Calculated properties

tetragonal Ta2HfC3 in I4/mmm
functional: GGA-PBEsol
B_0: 312 GPa

ReO3-type WO3, +1.5% biaxial strain in the (001) plane
functional: GGA-PBEsol
average volume per atom: 14.1 Å^3/atom
experimental value: unstrained WO3 (P21/c): volume 13.22 Å³/atom (diffraction)

trigonal TaBiS2Se2 in P3m1
functional: PBE+D3(BJ)
ΔE_f: -0.43 eV atom⁻¹

rhombohedral ordered Ge0.25Si0.75 in R3m, at 3 GPa
functional: GFN1-xTB (tight binding)
remark: without LO-TO splitting
top zone-centre optical mode: 471 1/cm
experimental value: Ge0.25Si0.75 (diamond-type random alloy, Fd-3m): highest zone-centre phonon 502 cm⁻¹ (film, 300 K, Raman scattering)

SrSbBr in Fmmm, on the lattice of BaSbBr
functional: GGA-PBE
avg. NN distance r_NN: 3.102 Å
mean distance between the strontium site and the 4 closest atoms: 3.283 Å

monoclinic Zr2HfN3 in Cm, +2.4% uniaxial strain along [001]
functional: r²SCAN
density of states within about 0.4 eV of the Fermi energy: 0.251 states/eV per atom
total energy per atom referenced to zero strain: 6.694 meV per atom
stress along the uniaxial loading direction (positive for tension): 7.393 GPa

paraelectric SbSI, +1.2% uniaxial strain along [010]
functional: r2SCAN+D3(BJ)
remark: doubtful
hole effective mass (harmonic mean over directions): 0.575 mₑ

orthorhombic In2B3N5 in Fmm2, at 0.5 GPa
functional: rev-vdW-DF2
average volume per atom: 11.4 Å^3/atom

Ag2CuSn in P3m1, at 4 GPa
functional: GGA-PBEsol
remark: doubtful
density of states within about 0.4 eV of the Fermi energy: 0.335 states/eV per atom

monoclinic HfCrAgS4 in P2/m
functional: r²SCAN
net magnetic moment μ: 0.43 μ_B/atom

Ti8Si5Ge3 in Pm, -1% biaxial strain in the (001) plane
functional: GGA-PBE
computed bandgap energy: 0.00 eV

orthorhombic Ga2AsCl in Pmn21, +1.12% shear strain between [001] and [010]
functional: rev-vdW-DF2
computed bandgap energy: 0.00 eV